{"compound": "tetragonal CdTi2N2", "space_group": "P4mm, tetragonal", "method": "LAK", "calculated band gap [eV]": 0.0}
{"compound": "trigonal ordered Sn0.375Ge0.625", "space_group": "P3m1, trigonal", "method": "DFT (PBE)", "lowest zone-centre optic mode frequency (negative when imaginary) [cm^-1]": 30.74}
{"compound": "tetragonal Sc4BaSi3", "space_group": "P4/mmm, tetragonal", "method": "SevenNet-l3i5 (machine-learned potential)", "remark": "without LO-TO splitting", "highest optical phonon frequency at Γ [cm^-1]": 268}
{"compound": "Al2PAs", "space_group": "P3m1", "method": "DFT (PBEsol)", "cell volume per atom [Å3/atom]": 22}
{"compound": "rhombohedral Sb", "system": "-1% isotropic strain within the (0001) plane", "method": "PET-MAD-S 1.6 (machine-learned potential)", "energy relative to the unstrained structure [meV per atom]": 1.287, "mean in-plane stress (negative in compression) [GPa]": -0.626}
{"compound": "rhombohedral ordered Ta0.5Nb0.5W2.5Mo0.5", "space_group": "R3m, rhombohedral", "method": "DFT (r2SCAN)", "unit-cell edge length a [Å]": 4.525, "unit-cell edge length c [Å]": 22.14, "ρ [g cm⁻³]": 16.36, "average nearest-neighbour interatomic distance [Å]": 2.739, "smallest first-neighbour distance of niobium [Å]": 2.762, "maximum distance from Nb to its first-shell neighbors [Å]": 2.816}
{"compound": "monoclinic V3NbTa4C4", "space_group": "Pm, monoclinic", "method": "DFT (r2SCAN)", "⟨d⟩ from the V site to its 3 NNs [Å]": 2.065}
{"compound": "monoclinic Ni3Fe2Mn", "space_group": "P2/m, monoclinic", "system": "+2% isotropic strain within the (001) plane", "method": "DFT (PBE)", "unit-cell edge length a [Å]": 4.429, "lattice parameter b [Å]": 2.642, "unit-cell edge length c [Å]": 6.131, "ρ [g cm⁻³]": 7.938, "average nearest-neighbour interatomic distance [Å]": 2.487, "smallest first-neighbour distance of iron [Å]": 2.434}
{"compound": "monoclinic NiPdSi2", "space_group": "P2_1/m, monoclinic", "system": "-0.5% isotropic strain within the (001) plane", "method": "WC", "mean density of states in a window of roughly ±0.2 eV centred on EF [states/eV per atom]": 0.331}
{"compound": "ordered Zr0.5Ti0.5Se2", "system": "atomically thin sheet, biaxially strained in plane by +0.8%", "method": "PET-OMat-S (machine-learned potential)", "remark": "without LO-TO splitting", "highest optical phonon frequency at Γ [cm^-1]": 270}
{"compound": "hexagonal MoP", "space_group": "P6_3/mmc, hexagonal", "system": "initial structure: NiAs type", "method": "TPSS", "calculated band gap [eV]": 0.0, "measured": "MoP (P-6m2): band gap = 0 eV (a metal, no gap)"}
{"compound": "rock salt ScN", "method": "DFT (PBEsol)", "remark": "without LO-TO splitting", "highest optical phonon frequency at Γ [cm^-1]": 312, "measured": "ScN (Fm-3m): highest zone-centre phonon = 340.7 cm⁻¹ (film, spectroscopic ellipsometry)"}
{"compound": "tetragonal ordered In0.8Al0.2As", "space_group": "I-4m2, tetragonal", "system": "-1.6% strain applied along the [100] axis", "method": "MACE-MPA-0 (machine-learned potential)", "cell volume per atom [Å3/atom]": 28}
{"compound": "monoclinic Hf3CN2", "space_group": "P2_1/m, monoclinic", "system": "-1% isotropic strain within the (001) plane", "method": "DFT (r2SCAN)", "maximum distance from C to its first-shell neighbors [Å]": 2.269, "perpendicular strain ε⊥ along the (001) normal [%]": 0.663}
{"compound": "Mg2CdZnO4", "space_group": "P3m1", "system": "P3m1 order with 10% unlike pairs", "method": "SCAN", "remark": "doubtful: it includes the strain energy of another functional's geometry", "formation energy per atom [eV atom⁻¹]": -2.2}
{"compound": "trigonal ordered In0.5Sc0.5N", "space_group": "P3m1, trigonal", "method": "MACE-MPA-0 (machine-learned potential)", "remark": "without LO-TO splitting", "highest optical phonon frequency at Γ [cm^-1]": 554}
{"compound": "NiHg4", "space_group": "Im-3m", "system": "at 3 GPa", "method": "DFT (r2SCAN)", "unit-cell edge length a [Å]": 6.018, "ρ [g cm⁻³]": 13.12, "average nearest-neighbour interatomic distance [Å]": 2.606, "smallest first-neighbour distance of nickel [Å]": 2.606, "maximum distance from Ni to its first-shell neighbors [Å]": 2.606, "volume strain εV [%]": -3.919, "measured": "NiHg4 (cI10, Im-3m) at ambient pressure: a = 6.01 Å"}
{"compound": "orthorhombic Al2In4P3As3", "space_group": "Pmm2, orthorhombic", "system": "-2% isotropic strain within the (001) plane", "method": "PET-OMat-S (machine-learned potential)", "energy relative to the unstrained structure [meV per atom]": 5.861, "mean in-plane stress (negative in compression) [GPa]": -1.847}
{"compound": "monoclinic VTaO5", "space_group": "P2_1/m, monoclinic", "system": "-3% strain applied along the [100] axis", "method": "PET-OMat-S (machine-learned potential)", "energy relative to the unstrained structure [meV per atom]": 9.604, "longitudinal stress in uniaxial tension (+) or compression (−) [GPa]": -9.970}
{"compound": "rhombohedral AlInO3", "space_group": "R32, rhombohedral", "system": "constrained to the InGaO3 lattice", "method": "DFT (PBE)", "lowest zone-centre optic mode frequency (negative when imaginary) [cm^-1]": 130.7, "average electronic part of the relative permittivity": 4.406, "zero-frequency electronic refractive index (directional average)": 2.099, "birefringence (ne − no)": -0.078}
{"compound": "hexagonal ScAgO2", "space_group": "P6_3/mmc, hexagonal", "method": "DFT (PBEsol)", "ε(0)": 13}
{"compound": "rorisite (CaFCl)", "method": "AM05", "remark": "doubtful", "reciprocal of the direction-averaged inverse hole effective mass [mₑ]": 1.579}
{"compound": "low quartz (SiO2)", "system": "pressure: 1.5 GPa", "method": "DFT-LDA", "lowest zone-centre optic mode frequency (negative when imaginary) [cm^-1]": 133.5, "average electronic part of the relative permittivity": 2.585, "zero-frequency electronic refractive index (directional average)": 1.608, "birefringence (ne − no)": 0.011, "measured": "SiO2 (quartz, P3121) at ambient pressure: refractive index = 1.555 (average index), size of the birefringence = 0.009 (approximate value); SiO2 (α-quartz, P3121) at ambient pressure: electronic permittivity = 2.4"}
{"compound": "monoclinic VTi3Si8", "space_group": "Cm, monoclinic", "method": "DFT (PBE)", "cell volume per atom [Å3/atom]": 14}